DFT results

According to HSE06@PBE, a (100)-oriented surface of rutile-type magnesium dihydride (slab thickness = 9.0 Å) has an electron affinity (EA) of 2.29 eV. At the GGA-PBE level, a (111)-oriented surface of cubic strontium difluoride (slab thickness = 16.9 Å) shows a mean NN distance of 2.526 angstrom, a slab thickness d between the centres of the outermost atoms of 15.19 angstrom and a shortest interatomic distance d_min of 2.516 angstrom. At the GGA-PBEsol level, monoclinic ordered Si1.5Ge0.5C (P21, no. 4) shows an average DOS within approximately ±0.4 eV of the Fermi level of 0.186 states/eV per atom. At the PBE0@PBE level, N substituting for O (3-fold site) in Ca4Al6O13 (I-43m) (7.69% N) (remark: doubtful) shows a calculated maximum gap around the Fermi energy of 3.957 eV. At the MACE-MPA-0 (machine-learned potential) level, a (010)-oriented surface of B27 titanium monosilicide (slab thickness = 7.2 Å) shows a surface energy of 1.94 J/m². According to HSE06@PBE, rhombohedral sodium yttrium chloride (R-3, no. 148) has a calculated Eg^dir of 7.004 eV. According to r²SCAN, a (10-10)-oriented surface of trigonal CoCuSn2 (P-3m1, no. 164) (slab thickness = 3.4 Å) (remark: doubtful) has an average DOS within approximately ±0.2 eV of the Fermi level of 0.992 states/eV per atom. According to GGA-PBE, a (11-20)-oriented surface of trigonal WSi3C4 (P3m1, no. 156) (slab thickness = 6.2 Å) has a mean NN distance of 1.839 angstrom, a slab thickness d between the centres of the outermost atoms of 4.973 angstrom and a shortest interatomic distance d_min of 1.762 angstrom. According to GGA-PBEsol, a neutral H interstitial in alpha-AlF3 (R-3c) (32-atom cell) has a net magnetic moment of the simulation cell (spin only) of 1 Bohr magnetons and a highest spin magnetic moment among all atomic sites of 0.378 Bohr magnetons. At the GGA-PBEsol level, a freestanding sheet of ordered ZrSTe0.25Se0.75 (remark: doubtful) shows an electron affinity (EA) of 5.25 eV. According to r²SCAN, the (001) surface of CrB-type CaSi (Cmcm) (5.8 Å film) has an average DOS within approximately ±0.2 eV of the Fermi level of 1.075 states/eV per atom. At the GGA-PBE level, tetragonal ordered In0.75Ga0.25Te (I422, no. 97) shows a frequency of the highest optical mode at Γ in the computed cell of 177.2 cm⁻¹. According to r²SCAN, cubic scandium (Fm-3m, no. 225) has a unit-cell parameter a of 4.651 angstrom, a mass per unit volume of 2.967 g cm⁻³, a mean NN distance of 3.289 angstrom and a shortest interatomic distance d_min of 3.289 angstrom. As measured, it has a = 4.541 Å (diffraction). As measured, Sc (hex, P63/mmc) has a density of 2.99 g/cm³. According to MACE-MPA-0 (machine-learned potential), neutral interstitial Zr (Zr_i) in rocksalt zirconium(IV) carbide (Fm-3m, no. 225) (Zr-rich environment, 54 atoms per supercell) has an E_form of 9.47 eV. At the DFT-LDA level, a sheet of V2MoO8 (Cm) (2 layers) (remark: doubtful) shows a valence band maximum below the vacuum level of 8.52 eV. At the GGA-PBEsol level, monoclinic ordered In0.4Al0.6As0.4Sb0.6 (Cm, no. 8) shows a calculated maximum gap around the Fermi energy of 0.419 eV and a calculated HOMO-LUMO energy gap ΔEHL of 0.419 eV. At the GGA-PBEsol level, Al at the Si position (Al_Si) in orthorhombic ordered PdSi0.5Ge0.5 (Pmc21, no. 26) (site fraction 1/8) shows a unit-cell parameter a of 3.474 angstrom, a b-axis lattice constant of 6.190 angstrom, a unit-cell edge length c of 5.661 angstrom, a mean dopant-site bond length (CN = 8) of 2.649 angstrom and a per-atom volume change ΔV/V0 of 0.222 %. According to WC, a (111)-oriented surface of β-cobalt metal (slab thickness = 16.1 Å) (remark: doubtful: it includes the strain energy of another functional's geometry) has a surface energy of 2.45 J/m². When Co (Fm-3m) is measured, the mean surface energy is 1.95 J/m² (solid-vapour, near melting point). At the GGA-PBE level, the (11-20) surface of CdHgTe2 (R3m) (7.0 Å film) shows an electron affinity (EA) of 4.13 eV. According to GGA-PBE, the (100) surface of Ga2AlAs3 (Imm2) (10.2 Å film) has a mean NN distance of 2.475 angstrom, a slab thickness d between the centres of the outermost atoms of 8.623 angstrom and a shortest interatomic distance d_min of 2.444 angstrom. According to SevenNet-l3i5 (machine-learned potential), a neutral Al vacancy (V_Al) in cubic aluminium arsenide (As-rich environment, 54 atoms per supercell) has an E_form of 1.15 eV. According to PET-OMat-S (machine-learned potential), monoclinic MgCo3O4 (C2/m, no. 12) (remark: not the ground state) has a bulk modulus B of 153 GPa. At the GGA-PBE level, a (001)-oriented surface of cubic silicon diphosphide (slab thickness = 5.7 Å) shows a vacuum work function of 4.73 eV. At the GGA-PBE level, rutile VO2 (P42/mnm) (remark: doubtful: it includes the strain energy of another functional's geometry) shows an enthalpy of formation of -2.42 eV per atom. As measured, it has a formation enthalpy of -713 kJ/mol, or -2.46 eV/atom (tetragonal).